{"formula": "cubic ZrW₂", "sg": "Fd3̄m, no. 227", "case": "biaxial ε_∥ = +1.5%, (001) plane", "xc": "DFT (PBE)", "DOS near E_F (about ±0.2 eV) [states/eV per atom]": 0.474, "strain energy [meV/atom]": 7.561, "average in-plane stress (σ_xx + σ_yy)/2 (tensile > 0) [GPa]": 4.361}
{"formula": "tetragonal ZnSbBiO", "sg": "P4/nmm, no. 129", "case": "under an applied pressure of 3 GPa", "xc": "r2SCAN+D4", "theoretical band-gap energy [eV]": 0.00}
{"formula": "trigonal Bi₃Te₂Se", "sg": "P3m1, no. 156", "xc": "DFT (LDA)", "mean atomic volume [A^3/atom]": 31.4}
{"formula": "tetragonal BaNbAg₂Sb₄", "sg": "P4mm, no. 99", "xc": "PET-OMAD-S (machine-learned potential)", "incompressibility [GPa]": 59}
{"formula": "rhombohedral Sb₂S₃", "sg": "R3̄m, no. 166", "xc": "PBE+D3", "mean atomic volume [A^3/atom]": 24.5, "measured": "Sb2S3 (Pnma): volume = 24.41 Å³/atom (diffraction)"}
{"formula": "W3VGeSi7", "sg": "Cm", "xc": "PET-OMat-S (machine-learned potential)", "formation energy from the elements [eV atom⁻¹]": -0.31}
{"formula": "tetragonal InAgO", "sg": "P4̄2m, no. 111", "xc": "AM05", "DOS near E_F (about ±0.4 eV) [states/eV per atom]": 0.210}
{"formula": "tetragonal AuI", "sg": "P4₂/ncm, no. 138", "xc": "PET-MAD-S 1.6+D3(BJ) (machine-learned potential)", "mean atomic volume [A^3/atom]": 31.6, "measured": "volume = 32.48 Å³/atom (diffraction)"}
{"formula": "CaCu5-type SrCu₅", "sg": "P6/mmm, no. 191", "case": "biaxial ε_∥ = -3%, (0001) plane", "xc": "DFT (PBEsol)", "DOS near E_F (about ±0.2 eV) [states/eV per atom]": 0.463, "average in-plane stress (σ_xx + σ_yy)/2 (tensile > 0) [GPa]": -3.723}
{"formula": "tetragonal Cs₂LiInI₆", "sg": "P4/mmm, no. 123", "xc": "r2SCAN+D4", "theoretical band-gap energy [eV]": 0.00}
{"formula": "hexagonal AlBNP", "sg": "P6̄m2, no. 187", "case": "biaxial ε_∥ = +1.5%, (0001) plane", "xc": "HSE06@PBE", "theoretical band-gap energy [eV]": 1.27}
{"formula": "SrAgOF", "sg": "P4/nmm", "case": "at 2 GPa", "xc": "DFT (PBE)", "remark": "without LO-TO splitting", "highest-frequency Γ mode without LO–TO splitting [1/cm]": 369}
{"formula": "trigonal Al₂NP", "sg": "P3m1, no. 156", "case": "biaxial ε_∥ = +1.2%, (101̄0) plane", "xc": "SCAN", "mean atomic volume [A^3/atom]": 15.1}
{"formula": "cubic Ti", "sg": "Fm3̄m, no. 225", "case": "biaxial ε_∥ = -1.5%, (110) plane", "xc": "PET-OMat-S (machine-learned potential)", "mean atomic volume [A^3/atom]": 17.0, "measured": "unstrained Ti (P63/mmc): volume = 17.64 Å³/atom (diffraction)"}
{"formula": "Ta2AuPd", "sg": "Pmmm", "xc": "MACE-MPA-0 (machine-learned potential)", "formation energy from the elements [eV atom⁻¹]": -0.17}
{"formula": "hexagonal YAlO₃", "sg": "P6₃/mmc, no. 194", "xc": "PET-OMAD-S (machine-learned potential)", "mean atomic volume [A^3/atom]": 11.7, "measured": "volume = 12.34 Å³/atom (diffraction)"}